Calculated properties

Compound; Space group; Functional; Remark; Bulk elastic modulus [GPa]; measured
Al4Te2SeS; P3m1; SevenNet-0+D3(BJ) (machine-learned potential); -; 34; -
Cd1 O6 Sc2 Sn1; P-6m2, #187; SevenNet-l3i5 (machine-learned potential); -; 126; -
Hf2 Li1; I4/mmm, #139; MACE-MPA-0 (machine-learned potential); doubtful: it relaxed to a cell whose proportions differ from the given one's by over 8%; 37; -
C2 Mo1 Si1; P63mc, #186; PET-MAD-S 1.6 (machine-learned potential); -; 214; -
Pd3Ni4Ge4Si; I4mm; PET-OMat-S (machine-learned potential); -; 143; -
anti-NiAs-type niobium nitride; -; rev-vdW-DF2; -; 312; NbN (hexagonal epsilon, P63/mmc): bulk modulus 373 GPa (ceramic, 300 K, ultrasonic measurements)
Hf1 O8 Si2 Sn1; Pmmm, #47; GGA-PBEsol; -; 234; -
Mg4 Mn1 O5; R-3m, #166; rigid-ion Morse (force field); -; 159; -
Sr2HfGeO6; Fm-3m; MACE-MPA-0+D3(BJ) (machine-learned potential); -; 174; -
L12 Pd3Fe; Pm-3m; GGA-PBEsol; -; 200; bulk modulus 183 GPa (atomically ordered cubic (Cu3Au type), high-pressure powder neutron diffraction)
fluorite-type platinum dialuminide; Fm-3m, #225; GGA-PBE; -; 129; -
Ge3 Se3 Sn1 Te1; Pm, #6; rVV10; -; 27; -
Al1 As3 Ga1 In1; P3m1, #156; SevenNet-0 (machine-learned potential); -; 53; -
PbNbO3; Pm-3m; r²SCAN; -; 195; -
CsTlIBr; P4/mmm; DFT-LDA; -; 18; -
Co1 Ru1 Si4; P4/mmm, #123; GGA-PBE; -; 170; -